Experiment gives unstrained MgO (Fm-3m) a volume of 9.33 Å³/atom (diffraction). At the SCAN level, MgO in Fm-3m (+2.4% biaxial strain in the (001) plane) shows a V/N of 10 A^3/atom.

According to GFN1-xTB (tight binding), ordered Ge0.5Si2.5N4 in No. 6 (-2.25% axial strain in the [001] direction) has a V/N of 11 A^3/atom.

According to PBEsol, W2GeSi3 in Amm2 has a V/N of 14 A^3/atom.

At the PBEsol level, Ca3Ag3P2As in No. 174 shows a V/N of 20 A^3/atom.

According to MACE-MPA-0+D3(BJ) (machine-learned potential), Ag3TaSb2O9 in No. 164 has a V/N of 13 A^3/atom.

In experiments on CsSnI3 (Pnma), the volume is 43.59 Å³/atom (300 K, diffraction). According to r2SCAN+SOC, α-CsSnI3 in Pm-3m has a V/N of 49 A^3/atom.

According to PBEsol, KCaI3 in Pm-3m has a V/N of 44 A^3/atom.

According to LDA, B2NP in No. 187 has a V/N of 12 A^3/atom.

When unstrained ZnS (F-43m) is measured, the volume is 19.09 Å³/atom (diffraction). According to Stillinger-Weber (force field), zinc blende ZnS in No. 216 (biaxial ε_∥ = +1%, (001) plane) has a V/N of 20 A^3/atom.

In experiments on WN (P-6m2), the volume is 10.23 Å³/atom (diffraction). At the PET-OMAD-S (machine-learned potential) level, WN in P63/mmc shows a V/N of 10 A^3/atom.

At the PBEsol level, ZrVN2 in R-3m (at 8 GPa) shows a V/N of 10 A^3/atom.

In experiments on Ag3Sb (Pmmn), the volume is 19.03 Å³/atom (diffraction). According to PBEsol, Ag3Sb in Pmmn has a V/N of 19 A^3/atom.